Calculated properties

In experiments on Ni (phase not stated), the work function is 5.15 eV (thermionic). According to vdW-DF-cx, the (10-10) face of hexagonal close-packed nickel (4.2 Å thick layer) has a work function φ of 4.89 eV.

According to GGA-PBE, a (0001) thin film of ordered Mg<sub>0.75</sub>Cd<sub>0.25</sub> (thickness of about 10 Å, with substitution of the outermost Cd by Pd) has a work function φ of 3.88 eV.

At the r2SCAN+rVV10 level, a two-dimensional structure of palladium niobium sulfide (PdNb<sub>2</sub>S<sub>6</sub>) (space group C2/m) (1L nanosheet) shows a work function φ of 5.77 eV.

According to revTPSS, the (100) surface of marcasite-type RuSb2 (space group Pnnm) (9.0 Å film) has a work function φ of 4.58 eV.

According to r2SCAN meta-GGA, the (110) face of Ir-Ni-Cu-Al compound IrNiCuAl<sub>3</sub> (space group P4mm) (8.4 Å thick layer) has a work function φ of 4.87 eV.

At the GGA-PBE level, the (11-20) surface of RhCo (space group R-3m) (6.5 Å film) shows a work function φ of 4.47 eV.

According to PW91, the (010) face of Ag-Al compound AgAl<sub>3</sub> (space group C2/m) (4.4 Å thick layer) has a work function φ of 4.30 eV.

At the GGA-PBE level, the (110) face of tungsten digermanide (space group I4/mmm) (9.4 Å thick layer) shows a work function φ of 4.35 eV.

Experimentally, TiSi2 (Fddd) has a work function of 4 eV. According to GGA-PBEsol, the (110) face of C54-titanium disilicide (8.2 Å thick layer) has a work function φ of 4.08 eV.

In experiments on Li (Im-3m), the work function is 2.93 eV. According to DFT-LDA, the (0001) face of hexagonal close-packed lithium (20.0 Å thick layer) has a work function φ of 3.35 eV.

Experimentally, C (graphene, P63/mmc) has a work function of 4.6 eV (monolayer). At the vdW-DF-C09 level, a sheet of rhombohedral graphite (C) (space group R-3m) (1 layer) (remark: doubtful) shows a work function φ of 4.49 eV.

As measured, VSe2 (P-3m1) has a work function of 5 eV (film, 1 layer, 300 K, synchrotron photoemission). According to DFT-LDA, a sheet of VSe2 (space group P-3m1) (1 layer) has a work function φ of 5.31 eV.

In the lab, Co (fcc, Fm-3m) shows a work function of 5 eV. At the GGA-PBEsol level, the (111) face of face-centered cubic cobalt (18.3 Å thick layer) shows a work function φ of 5.14 eV.

According to DFT-LDA, the (11-20) surface of 2H-AgCoO2 (space group P63/mmc) (4.3 Å film) has a work function φ of 4.85 eV.

Experimentally, VSi2 (P6222) has a work function of 3.2 eV (298 K). At the DFT-LDA level, the (001) face of vanadium disilicide (space group Fddd) (8.3 Å thick layer) shows a work function φ of 4.43 eV.

Experiment gives Pt (fcc (A1), Fm-3m) a work function of 5.3 eV (thermionic). At the PW91 level, the (11-20) face of hexagonal close-packed platinum (8.3 Å thick layer) shows a work function φ of 5.31 eV.